{"compound": "NbWC2", "space_group": "Pmm2", "system": "+2% uniaxial strain along [100]", "method": "PBEsol", "volume [Å3/atom]": 10.9}
{"compound": "VPt3Zn2", "space_group": "P4/mmm", "system": "biaxially strained by -0.8% in the (001) plane", "method": "OFR2", "near-Fermi-level density of states (DOS, window half-width ≈ 0.2 eV) [states/eV per atom]": 0.514}
{"compound": "Fe3Ni", "space_group": "P4/mmm", "method": "EAM (force field)", "volume [Å3/atom]": 11.7}
{"compound": "2H-CuAlO2", "space_group": "P6_3/mmc", "system": "biaxially strained by +1.5% in the (10-10) plane, cell otherwise fixed", "observed": "unstrained CuAlO2 (delafossite 3R, R-3m): hole mass 0.6 m_e (single crystal, in the basal plane, 300 K, ARPES)", "method": "PBEsol", "remark": "doubtful", "directionally averaged hole effective mass (harmonic mean) [m₀]": 8.421}
{"compound": "Al2TeS", "space_group": "P4/mmm", "method": "LDA", "volume [Å3/atom]": 20.6}
{"compound": "HfAu2", "space_group": "I4/mmm", "system": "pressurized to 6 GPa", "method": "r2SCAN+SOC", "near-Fermi-level density of states (DOS, window half-width ≈ 0.2 eV) [states/eV per atom]": 0.457, "average band velocity magnitude at E_F [10⁵ m/s]": 3.068}
{"compound": "Pd5Cu4", "space_group": "I4/mmm", "method": "HSE06", "volume [Å3/atom]": 13.8}
{"compound": "Pu", "space_group": "Fddd", "system": "biaxially strained by +3.6% in the (010) plane", "method": "PBEsol", "minimum optical phonon frequency ω_min at the Γ point (imaginary modes negative) [cm-1]": 133.9}